Simulation summary

Calculations on CaW₁₅Rh₄₈ in Fmm2 with DFT-r2SCAN yield an energy of formation of -0.28 eV/atom.
With r2SCAN+rVV10, we obtain for KCuSe₄ in P2₁2₁2₁ a net moment of 0.00 μB/atom.
Calculations on the NaSrYWO₆ (100) surface in F-43m with DFT-r2SCAN (remark: perhaps lowered by a distortion) yield a surface energy of 1.13 J/m2.
With DFT-r2SCAN, we obtain for Mg₇Pt₂Au₂ in I4/mmm a shear modulus of 33 GPa and a Young's modulus of 87 GPa.
Calculations on Cu4Mo5O17 in P-1 with DFT-r2SCAN yield an energy of a vacancy of O in a face of 3.64 eV.
With DFT-r2SCAN, we obtain for Mn₂Si in Pnma a volume of 12.4 Å³/atom.
With DFT-r2SCAN, we obtain for Cu₃GaS₄ in I-42m a computed band gap of 0.00 eV.
With DFT-r2SCAN, we obtain for the Ba₁₆LaAg₈Sc₇O₃₂ (100) surface in I4/mmm (remark: may be polar) a surface energy of 0.90 J/m2.
Calculations on Gd3NbO7 in Cmcm with DFT-r2SCAN yield a density of 7.48 g/cm³, an energy above competing phases of -5 meV/atom and a cohesive energy of 7.03 eV/atom.
With r2SCAN+rVV10, we obtain for the Rb₃NbTe₂Se₂ (101) surface in Fmm2 a surface energy of 0.32 J/m2.
Calculations on the Pd₉ZnSb₂ (113) surface in P4/mmm with DFT-PBEsol yield a work function of 4.84 eV.
Calculations on the ScSeS (010) surface in C2/m with r2SCAN+rVV10 (remark: about 0.8 eV more on a face of like energy) yield a semilocal ionisation energy of 5.19 eV and a semilocal electron affinity of 3.98 eV.
Calculations on Sr₂AlCrAsO₃ in P4/nmm with DFT-r2SCAN yield a largest atomic moment of 2.83 μB, a magnetisation of 0.00 T, a size of the spin polarisation at Fermi level of 0.00 % and a lead of parallel spins over the best other order of -431 meV per magnetic atom.
With DFT-r2SCAN, we obtain for the NiPtGe₂ (101) surface in P2₁/m (no spin) a work function of 4.98 eV.
As measured, Ag3PS4 (Pmn21) has a volume of 21.32 Å³/atom (diffraction). Calculations on silver tetrathiophosphate (Ag₃PS₄) in Pmn2₁ with r2SCANh yield a volume of 21.6 Å³/atom.
Calculations on the (021) surface of HoRhO3 in Pnma with DFT-r2SCAN yield a surface energy of 2.01 J/m2.